Simulation summary

| Compound | Space group | Method | Remark | Result | experiment |
|---|---|---|---|---|---|
| Ag2ZnFeO4 | P2/m | r2SCAN | the magnetic order is undecided | largest atomic moment 3.22 μB; magnetisation 0.48 T; size of the spin polarisation at Fermi level 100 %; lead of parallel spins over the best other order -1 meV per magnetic atom | - |
| Sr5Ta4O15 | P-3c1 | r2SCANh | - | calculated band gap 4.80 eV | Sr5Ta4O15 (hexagonal, P-3m1): band gap 4.75 eV (powder) |
| Th2N2Te | I4/mmm | HSE06 | - | calculated band gap 2.34 eV | - |
| V2MnBC2 | Cmcm | PBE | - | magnetic moment 0.00 μB/atom | - |
| KSiBO4 | R3 | r2SCAN | - | density 2.77 g/cm³; energy above competing phases 38 meV/atom; cohesive energy 6.00 eV/atom | - |
| CdIn4I6 | P4/mnc | r2SCAN+rVV10 | - | volume 35.5 Å³/atom | volume 36.39 Å³/atom (diffraction) |
| LuVB4 | Cmmm | r2SCAN | - | density 7.78 g/cm³; energy above competing phases -25 meV/atom; cohesive energy 6.42 eV/atom; states at Fermi level 0.15 per eV per atom | - |
| TlAsF6 | R-3m | DD-r2SCANH with spin-orbit coupling | - | calculated band gap 8.44 eV | - |